WC run on NaScSTe in Cc finished: atomic volume = 25.0 Å3/atom
PET-MAD-S 1.6 (machine-learned potential) run on Cs2CaCd2Te4 in C2/m finished: atomic volume = 38.4 Å3/atom
PBEsol run on LiK2BiF6 in R-3 finished: atomic volume = 15.6 Å3/atom
HISS run on nickel monoboride (NiB) in C2/m finished: atomic volume = 8.5 Å3/atom [experiment: NiB (Cmcm): volume = 8.02 Å³/atom (diffraction)]
PBEsol run on ZrNb3C2N2 in P3m1 finished: atomic volume = 11.3 Å3/atom
r2SCAN+rVV10 run on VPt2Se4Te2 in C2/m finished: atomic volume = 22.7 Å3/atom
r²SCAN run on BaFe2O6 in P-31m (remark: not the ground state) finished: atomic volume = 13.4 Å3/atom
HSE06 run on Ba3Mg2Cu2P4 in P-3m1 finished: atomic volume = 24.2 Å3/atom
r²SCAN run on ordered Ba0.5Ca0.5LiZn in P-3m1 finished: atomic volume = 27.5 Å3/atom
PET-MAD-S 1.6+D3(BJ) (machine-learned potential) run on ε-indium(II) selenide in P-6m2, -1% uniaxial strain along [0001] finished: atomic volume = 29.1 Å3/atom
PBE0 run on beta-Si3N4 in P63/m finished: atomic volume = 10.3 Å3/atom [experiment: volume = 10.39 Å³/atom (200 K, diffraction)]
AM05 run on c-boron monophosphide finished: atomic volume = 11.6 Å3/atom [experiment: volume = 11.77 Å³/atom (diffraction)]
MACE-MPA-0+D3(BJ) (machine-learned potential) run on Ca2Pb3O8 in C2/m, at 10 GPa finished: atomic volume = 14.2 Å3/atom
optB88-vdW run on MgHgGe2As4 in I-4 finished: atomic volume = 26.5 Å3/atom
LDA run on Ag2BiGaS4 in I-4 finished: atomic volume = 23.2 Å3/atom
PBEsol run on Sn2SiC in P3m1, +2% uniaxial strain along [0001] finished: atomic volume = 21.3 Å3/atom
PET-OMAD-S (machine-learned potential) run on Ga7P2AsSb4 in R3m finished: atomic volume = 25.1 Å3/atom
PET-OMAD-S (machine-learned potential) run on Zr4CN in Cmmm, +1% biaxial strain in the (010) plane finished: atomic volume = 16.3 Å3/atom
SevenNet-0 (machine-learned potential) run on CaCuSi3 in I4mm finished: atomic volume = 16.8 Å3/atom
r²SCAN run on Al5N2PAs2 in R3m finished: atomic volume = 17.0 Å3/atom
SG4 run on Ti3TaN in Pm-3m finished: atomic volume = 14.1 Å3/atom
optB88-vdW run on Rh2Ni2Mg3In in Fmmm, +3% biaxial strain in the (100) plane finished: atomic volume = 15.6 Å3/atom
LDA run on Ca2RuN2 in I4/mmm finished: atomic volume = 14.9 Å3/atom
LDA run on TlBiS2 in R-3m finished: atomic volume = 25.3 Å3/atom [experiment: volume = 26.59 Å³/atom (295 K, diffraction)]